SiS (space group Cmc21), +3% biaxial strain in the (010) plane | LDA (remark: doubtful: the cell's symmetry or starting geometry may have kept it from a lower structure; without LO-TO splitting) | ω_max(Γ) 567 1/cm
brookite TiO2 (space group Pbca) | GGA-PBEsol (remark: without LO-TO splitting) | ω_max(Γ) 844 1/cm; vs observed: TiO2 (rutile, P42/mnm): highest zone-centre phonon = 24.78 THz (B2g mode, Raman scattering)
PbZn3O4 (space group #115) | BLYP (remark: without LO-TO splitting) | ω_max(Γ) 456 1/cm
TaTiPd2Cu2Al2 (space group P-4m2) | PET-MAD-S 1.6 (machine-learned potential) (remark: without LO-TO splitting) | ω_max(Γ) 315 1/cm
Zr3NiO (space group #63), biaxially strained by +1% in the (001) plane | r²SCAN (remark: without LO-TO splitting) | ω_max(Γ) 403 1/cm
ordered KLiCdSe1.5S0.5 (space group #5) | r²SCAN (remark: without LO-TO splitting) | ω_max(Γ) 352 1/cm
ScGaAlN3 (space group #107) | PET-OMat-S (machine-learned potential) (remark: without LO-TO splitting) | ω_max(Γ) 699 1/cm
Cu2ZnSiS2Se2 (space group #42), under 6 GPa | GGA-PBEsol (remark: without LO-TO splitting) | ω_max(Γ) 489 1/cm
SrAgGe3 (space group #107) | GGA-PBEsol (remark: without LO-TO splitting) | ω_max(Γ) 210 1/cm
Tl3In2Cl2Br3 (space group #8) | GGA-PBEsol (remark: without LO-TO splitting) | ω_max(Γ) 127 1/cm
SrIr2B2N (space group I4/mmm), at 5 GPa | PET-OMat-S (machine-learned potential) (remark: without LO-TO splitting) | ω_max(Γ) 1183 1/cm
cinnabar (HgS) (space group P3221), +3% biaxial strain in the (0001) plane, other dimensions held | PET-OMAD-S+D3(BJ) (machine-learned potential) (remark: without LO-TO splitting) | ω_max(Γ) 329 1/cm; vs observed: unstrained HgS (cinnabar, P3121): highest zone-centre phonon = 347.6 cm⁻¹ (powder, Raman spectroscopy)
MgSnTe2 (space group #166) | r²SCAN (remark: without LO-TO splitting) | ω_max(Γ) 249 1/cm
chalcopyrite CdSnP2 (space group I-42d) | r²SCAN (remark: without LO-TO splitting) | ω_max(Γ) 345 1/cm
Ti2Co3NiAl6 (space group #107) | r²SCAN (remark: without LO-TO splitting) | ω_max(Γ) 390 1/cm
Ca2PF (space group #59), biaxially strained by +3% in the (001) plane | MACE-MPA-0 (machine-learned potential) (remark: without LO-TO splitting) | ω_max(Γ) 301 1/cm
niobium gallium carbide MAX phase, ε_biax = +2.4% in the (11-20) plane, all other strains zero | GGA-PBEsol (remark: without LO-TO splitting) | ω_max(Γ) 641 1/cm
ordered Cs1.5Rb0.5N3Cl (space group #75) | r²SCAN (remark: without LO-TO splitting) | ω_max(Γ) 2107 1/cm
distrontium cuprate (Sr2CuO3) (space group #71), under uniaxial strain of +2% in the [001] direction | PET-MAD-S 1.6 (machine-learned potential) (remark: without LO-TO splitting) | ω_max(Γ) 539 1/cm
Na2CuAs (space group #63), under uniaxial strain of -1% in the [001] direction | r²SCAN (remark: without LO-TO splitting) | ω_max(Γ) 297 1/cm
Ir2SbAsSe2 (space group #4), uniaxial strain ∥ [001]: -2.25%, transverse dimensions constant | GGA-PBEsol (remark: without LO-TO splitting) | ω_max(Γ) 272 1/cm
germyl chloride (GeH3Cl) (space group #36), under 4.5 GPa | rVV10 (remark: without LO-TO splitting) | ω_max(Γ) 2209 1/cm
V2FePd5 (space group #139) | r²SCAN (remark: doubtful; without LO-TO splitting) | ω_max(Γ) 260 1/cm
Pt5AlSn (space group P4/mmm) | PET-OMat-S (machine-learned potential) (remark: without LO-TO splitting) | ω_max(Γ) 221 1/cm